Computed values

DFT-PBEsol predicts that the (110) surface of HfTiSi4 (F222) (8.5 Å film) has a work function Φ of 4.16 eV. DFT (LDA) gives a two-dimensional structure of 1T-SnSe₂ (P3̄m1, no. 164) (2L) a calculated Eg^dir of 0.874 eV. Measurements on bulk SnSe2 (CdI2 type (C6), P-3m1) find a smallest direct gap of 1.62 eV (direct transition, optical absorption). DFT-PBEsol gives monoclinic HfSiO₄ (P2₁, no. 4) a unit-cell parameter a of 7.924 Å, a cell length b of 7.953 Å, a lattice constant c of 7.926 Å and a lattice angle β of the conventional cell of 90.42 deg. HSE06@PBE gives rock-salt ZnO a calculated band-gap energy of 2.44 eV. As measured, ZnO (P63mc) has a band gap of 3.2 eV (300 K). vdW-DF2 predicts that the tetragonal PdCoMn₂ (110) surface (P4/mmm, no. 123) (d_slab = 8.3 Å) has a calculated band-gap energy of 0.00 eV. DFT-PBE predicts that the MgSiO₃ perovskite (100) surface (d_slab = 7.4 Å) has a calculated band-gap energy of 3.38 eV. In the lab, bulk MgSiO3 (enstatite, Pbca) shows a band gap of 8.8 eV (300 K, normal-incidence specular reflectance). DFT-PBEsol gives Zr substituting for Ti in TiCo2NiSi5 (Imm2) (1 in 4) a unit-cell parameter a of 3.798 Å, a cell length b of 11.55 Å, a lattice constant c of 5.487 Å, a doped-site bond distance d_avg, averaged over the 10 nearest neighbours of 2.645 Å and a ΔV_atom/V_atom of 1.478 %. DFT-PBEsol predicts that molybdomenite (PbSeO₃) has a volume per atom of 15.6 Å³/atom. In experiments on it, the volume is 16.00 Å³/atom (diffraction). LAK gives the (100) surface of SrLaGaO4 (I4mm) (7.7 Å film) a valence band maximum below the vacuum level of 4.83 eV. DFT-PBEsol predicts that the monoclinic CuAl (010) surface (P2₁/m, no. 11) (d_slab = 8.1 Å) (remark: doubtful) has a D(E) averaged from about 0.2 eV below to about 0.2 eV above EF of 0.361 states/eV per atom. HSE06@PBE predicts that the tetragonal ZnS (001) surface (P4₂/mnm, no. 136) (d_slab = 7.6 Å) has a calculated band-gap energy of 3.76 eV. As measured, bulk ZnS (sphalerite, F-43m) has a band gap of 3.7 eV (0 K). rev-vdW-DF2 gives a sheet of WMoSeTe3 (C2/m) (1 layer) a calculated Eg^dir of 1.237 eV. DFT-PBE predicts that a substitutional niobium impurity at the molybdenum site (NbMo) (site 2 of 4) in trigonal MoSeTe (P3m1, no. 156) (8.33% Nb substitution) (remark: doubtful) has a net spin magnetisation per cell of 0.000 μ_B and a largest atomic spin magnetic moment of 0.000 μ_B. PET-OMAD-S (machine-learned potential) predicts that the α-LaC₂ (110) surface (d_slab = 16.8 Å) has a surface energy per unit area of 0.33 J/m². DFT (LDA) predicts that Mn substituting for Mo in MoCu2Rh (P-6m2) (25% Mn) has a D(E) averaged from about 0.4 eV below to about 0.4 eV above EF of 0.870 states/eV per atom. DFT-PBEsol gives the tetragonal Mo₂W (110) surface (I4/mmm, no. 139) (d_slab = 8.9 Å) a work function Φ of 4.78 eV. AM05 gives neutral silicon on the tantalum site (SiTa) in orthorhombic NbTa₂Si₆ (C222, no. 21) (pure-element reservoirs, 36-atom supercell) (remark: doubtful: it includes the strain energy of another functional's geometry) an energy of formation of 4.21 eV. DFT-HSE06 predicts that tetragonal YSi₂NbO₈ (I4̄, no. 82) has a calculated maximum bandgap in the neighbourhood of the Fermi energy of 4.213 eV and a calculated energy gap between occupied and unoccupied states of 4.213 eV. MACE-MPA-0 (machine-learned potential) predicts that a substitutional niobium impurity at the tungsten site (NbW) in tetragonal MoWGe₂Si₂ (P4mm, no. 99) (substituted fraction x = 1/4) has a substitutional energy of -0.76 eV. PBEsol+D3(BJ) predicts that the (100) surface of GaAl4P5 (I-4) (13.1 Å film) has a valence band maximum below the vacuum level of 5.58 eV. PW91 predicts that the L12 Zn₃Nb (111) surface (d_slab = 9.1 Å) has a work function Φ of 4.18 eV. DFT-PBEsol gives orthorhombic AlGaInSb₃ (Imm2, no. 44) a unit-cell parameter a of 4.434 Å, a cell length b of 4.442 Å and a lattice constant c of 18.70 Å. DFT-PBE gives the hexagonal SnMgN₂ (112̄0) surface (P6̄m2, no. 187) (d_slab = 7.5 Å) a work function Φ of 4.61 eV. DFT-PBE predicts that a neutral Mn-on-Se antisite in MnSe (R-3m) (28-atom cell) has a net spin magnetisation per cell of 3 μ_B and a largest atomic spin magnetic moment of 4.047 μ_B.